GeSi2N4 [Pm], -1.2% biaxial strain in the (100) plane / PBE / largest N–ligand distance in the first coordination shell 1.841 angstrom / (100) out-of-plane strain 0.912 %
Cs2Co3HfF12 [R-3m] / r2SCAN / net magnetic moment μ 0.17 μ_B/atom
monoclinic V3HfO8 [P2/m] / PBEsol / mean atomic volume 10.4 Å³ per atom
trigonal Bi7AsSe4 [P3m1] / r2SCAN+rVV10 / average DOS within approximately ±0.4 eV of the Fermi level 0.366 states/eV per atom
cubic MoEu2BaO6 [Fm-3m] / PBE+U / net magnetic moment μ 1.40 μ_B/atom
tetragonal Pd3IrSi4 [P4mm] / SevenNet-l3i5 (machine-learned potential) / mean atomic volume 14.5 Å³ per atom
Sc2Sn2S5, sheet, on the lattice of Sc2Ge2S5 / LDA / E_vac − E_F 6.08 eV
AlCu [P4/mmm], +2% biaxial strain in the (110) plane / PBE / average DOS within approximately ±0.2 eV of the Fermi level 0.337 states/eV per atom / average v_F 9.800 10⁵ m/s / E_strain 7.500 meV per atom / mean in-plane normal stress in the tension-positive convention 4.182 GPa
hexagonal SnAuCe [P63mc] / PET-OMat-S (machine-learned potential) / mean atomic volume 25.6 Å³ per atom; vs lab value: volume 24.89 Å³/atom (diffraction)
GaAl4N5 [Imm2] / r2SCAN+D3(BJ) (remark: doubtful) / reciprocal of the direction-averaged inverse hole effective mass 0.892 mₑ
PtCuAl3 [P3m1], +1% biaxial strain in the (0001) plane / EAM (force field) / E_strain 1.394 meV per atom / mean in-plane normal stress in the tension-positive convention 1.399 GPa
trigonal Te [P3121] / LDA / lowest zone-centre optic mode frequency (negative when imaginary) 73.99 cm⁻¹
α-NaS [P-62m], +3% uniaxial strain along [11-20], other dimensions held / GLLB-SC / calculated E_g (direct) 2.959 eV
tetragonal ordered PbZr0.5Ti0.5O3 [P4mm], +1% uniaxial strain along [100] / PBE / calculated E_g (direct) 2.304 eV
cubic TbAs [Fm-3m], -2.25% biaxial strain in the (001) plane, other dimensions held / PBEsol / electronic density of states at the Fermi level N(E_F) 2.723 states/eV per atom / average v_F 0.535 10⁵ m/s / spin polarisation near the Fermi level -94.96 % / largest on-site spin moment 5.816 μ_B / E_strain 17.39 meV per atom / mean in-plane normal stress in the tension-positive convention -5.229 GPa; vs lab value: unstrained TbAs (Fm-3m): ordered moment 7.7 μB (powder, for Tb, neutron diffraction)
tetragonal NbTaMgO6 [P-421m], -0.8% uniaxial strain along [001] / HSE06@PBE / calculated E_g 4.35 eV
cubic BiAuHg2 [F-43m] / r2SCAN / average DOS within approximately ±0.2 eV of the Fermi level 0.521 states/eV per atom / average v_F 8.139 10⁵ m/s
trigonal ordered Sn0.25Ge0.625Si0.125 [P3m1], -2.4% biaxial strain in the (0001) plane / GFN1-xTB (tight binding) / mean atomic volume 25.2 Å³ per atom
orthorhombic Nb4CP3 [Pmmm] / PET-MAD-S 1.6 (machine-learned potential) / mean atomic volume 15.1 Å³ per atom
trigonal ZnSiCS [P3m1] / HSE06@PBE / calculated E_g 2.41 eV
trigonal GaYN2 [P3m1] / PBE / elastic constant C33 173.7 GPa / elastic constant C44 31.21 GPa / ν_VRH 0.357 / speed of sound (longitudinal, polycrystalline) 5.740 km/s / aggregate shear-wave velocity V_S 2.710 km/s / θ_D from elastic constants 367.0 K
orthorhombic WNbNaO6 [Imma] / HSE06@PBE / calculated E_g 4.61 eV
rutile GeO2, -3% biaxial strain in the (001) plane, other dimensions held / LAK / electron effective mass m* 0.28 mₑ
tetragonal Ni3Pd3FeMn [P-4m2], -1% biaxial strain in the (001) plane / PBEsol / average DOS within approximately ±0.2 eV of the Fermi level 0.684 states/eV per atom / spin polarisation near the Fermi level -39.09 % / largest on-site spin moment 3.647 μ_B / E_strain 2.096 meV per atom / mean in-plane normal stress in the tension-positive convention -2.599 GPa
IrNiSi2 [Pmn21] / PBEsol / average DOS within approximately ±0.2 eV of the Fermi level 0.174 states/eV per atom
rhombohedral HfPbLa2O6 [R-3] / PBE / reciprocal of the direction-averaged inverse hole effective mass 0.964 mₑ
monoclinic ordered KSn0.5Ge0.5Cl3 [Pm] / LAK / electron effective mass m* 2.17 mₑ
tetragonal ordered PbHf0.5Zr0.5O3 [I4/m] / MACE-MPA-0 (machine-learned potential) (remark: without LO-TO splitting) / highest-frequency Γ mode without LO–TO splitting 754 cm⁻¹
hcp Co [P63/mmc], +3.6% biaxial strain in the (0001) plane / LDA / average DOS within approximately ±0.2 eV of the Fermi level 0.921 states/eV per atom / spin polarisation near the Fermi level -53.23 % / largest on-site spin moment 1.605 μ_B; vs lab value: unstrained Co (P63/mmc): ordered moment 1.71 μB (powder, for Co)
rhombohedral ZnAlInO4 [R3m], +1% biaxial strain in the (0001) plane / PBE / E_strain 1.871 meV per atom / mean in-plane normal stress in the tension-positive convention 2.557 GPa
HfSnW2N4O4 [Cm] / PBE0@PBE / calculated E_g 3.44 eV
hexagonal CoMnGe [P63/mmc], -2% biaxial strain in the (0001) plane / LDA / net magnetic moment μ 1.00 μ_B/atom; vs lab value: CoMnGe (hexagonal Ni2In-type, P63/mmc): saturation moment per atom 0.9267 μB (literature measurement)